Simulation summary

## orthorhombic NpCoB₄ (Pbam)
DFT (PBEsol) results
remark: the magnetic order is undecided
largest atomic moment: 2.45 μB
magnetisation: 0.63 T
size of the spin polarisation at Fermi level: 62 %

## rhombohedral NiPdF₆ (R-3)
DFT (r2SCAN) results
volume: 11.6 Å³ per atom

## GdYIr3Ga (R3m)
DFT (PBE) results
volume: 18.3 Å³ per atom

## monoclinic gallium oxyhydroxide (GaO(OH)) (Cm)
DFT (r2SCAN) results
energy of formation: -1.71 eV per atom
experimental value: GaO(OH) (Pnma): formation enthalpy = -1.827 eV/atom (powder, from solubility measurements and heat-capacity entropy)

## LaLuO3 (C2/m)
hybrid DFT (HSE06) results
energy of formation: -3.51 eV per atom

## BaMg2 (P63/mmc)
DFT (r2SCAN) results
volume: 33.9 Å³ per atom
experimental value: volume = 34.04 Å³/atom (293 K, diffraction)

## rhombohedral RbYbO₂ (R-3m)
DFT (r2SCAN) results
volume: 16.4 Å³ per atom
experimental value: volume = 16.15 Å³/atom (diffraction)

## rhombohedral BaLaMn₂O₆ (R-3)
DFT (r2SCAN) results
largest atomic moment: 3.75 μB
magnetisation: 0.37 T
lead of parallel spins over the best other order: -37 meV per magnetic atom
experimental value: BaLaMn2O6 (A-site ordered perovskite, tetragonal, P4/mmm): saturation moment per atom = 0.6 μB (in 5 T field, magnetization)